In the lab, unstrained GaP (zincblende, F-43m) shows a band gap of 2.25 eV (indirect). GLLB-SC predicts that cubic GaP [F-43m] (at the lattice parameters of GaAs) has a computed energy gap of 1.76 eV.
PBEsol+D3(BJ) gives brucite-type ZnH2O2 a computed energy gap of 2.46 eV.
PBEsol gives orthorhombic YSc2GaN4 [Cmmm] (at the lattice parameters of YSc2InN4) a computed energy gap of 0.49 eV.
PBEsol predicts that trigonal SrMg2Bi2 [P-3m1] has a computed energy gap of 0.51 eV.
In experiments on SnS2 (P-3m1), the band gap is 2.22 eV (CdI2 type, single crystal, 300 K, indirect, allowed transitions, optical absorption). GW (G0W0 from LDA) predicts that 2H-SnS2 [P-3m1] has a computed energy gap of 1.99 eV.
AM05 gives trigonal Sn3Se2Te [P-3m1] (at the lattice parameters of Pb3Se2Te) a computed energy gap of 0.00 eV.
PBE gives NiCu2Pt [F-43m] a computed energy gap of 0.00 eV.
HSE06@PBE gives trigonal SrMg2Sb2 [P-3m1] a computed energy gap of 1.47 eV.
r2SCAN gives Ta2NbN3 [P-6] a computed energy gap of 0.00 eV.
PBE predicts that tetragonal B3N2As [I-4m2] (biaxial ε_∥ = +0.8%, (001) plane) has a computed energy gap of 0.86 eV.
GW (G0W0 from PBE) gives trigonal InScN2 [P3m1] a computed energy gap of 2.18 eV.
PBEsol predicts that Be4Te3Se [P-43m] has a computed energy gap of 1.81 eV.
LDA gives NiCu2Hg [P4/mmm] a computed energy gap of 0.00 eV.
HSE06@PBE gives hexagonal PbZnS2 [P6_3mc] a computed energy gap of 1.30 eV.
When BaS (Fm-3m) is measured, the band gap is 3.78 eV (rock salt, indirect). PBEsol0 gives rocksalt BaS [Fm-3m] a computed energy gap of 3.69 eV.
PBEsol predicts that trigonal AgPdSn2 [P-3m1] (at the lattice parameters of AgCuSn2) has a computed energy gap of 0.00 eV.
PBEsol gives tetragonal Ga2AlBN4 [P-42m] ((001) in-plane biaxial strain of +2.25%, no out-of-plane cell relaxation) a computed energy gap of 2.62 eV.
WC predicts that double perovskite Rb2NaInF6 (at the lattice parameters of Cs2NaInF6) has a computed energy gap of 5.30 eV.
In experiments on unstrained ZnS (β, F-43m), the band gap is 3.6 eV (0 K). HSE06 predicts that zincblende ZnS (uniaxial [111] strain of -0.8%) has a computed energy gap of 3.46 eV.
Measurements on PdSb (P63/mmc) find a band gap of 0 eV (B8_1, a metal, no gap). PBE predicts that sudburyite (PdSb) [P6_3/mmc] has a computed energy gap of 0.00 eV.
PBEsol predicts that tetragonal TiNb3 [P4/mmm] has a computed energy gap of 0.00 eV.
HSE06@PBE predicts that cubic Na2Te [Fm-3m] has a computed energy gap of 2.83 eV.
Experiment gives unstrained BAs (zincblende, F-43m) a band gap of 1.83 eV (single crystal, UV-Vis transmission). PBEsol predicts that cubic BAs [F-43m] (+3.6% uniaxial strain along [111]) has a computed energy gap of 0.95 eV.
PBE gives tetragonal Ta2WCu [P4/mmm] a computed energy gap of 0.00 eV.
WC predicts that O3-NaScO2 (under an applied pressure of 4 GPa) has a computed energy gap of 4.03 eV.
PBE0 gives trigonal GaAl2NP2 [P3m1] ((0001) in-plane biaxial strain of -2.25%, no out-of-plane cell relaxation) a computed energy gap of 1.57 eV.
Measurements on AlAs (F-43m) find a band gap of 2.23 eV. HSE06@PBE gives zinc-blende AlAs [F-43m] a computed energy gap of 2.10 eV.
Experimentally, unstrained PbTe (rock salt, Fm-3m) has a band gap of 0.32 eV (300 K, earlier experiment). PW91 gives rocksalt PbTe (biaxial ε_∥ = +0.5%, (001) plane) a computed energy gap of 0.73 eV.
Experiment gives unstrained CdSe (zincblende, F-43m) a band gap of 1.7 eV (300 K). PBE predicts that cubic CdSe [F-43m] ((001) in-plane biaxial strain of +1.6%, no out-of-plane cell relaxation) has a computed energy gap of 0.50 eV.
HSE06@PBE gives Rb2BrCl [P4/mmm] a computed energy gap of 5.75 eV.
PBE0@PBE predicts that tetragonal AlB2N3 [I-4m2] ((001) in-plane biaxial strain of +1.6%, no out-of-plane cell relaxation) has a computed energy gap of 5.24 eV.
r2SCAN gives tetragonal TaNbRu2 [P4/mmm] a computed energy gap of 0.00 eV.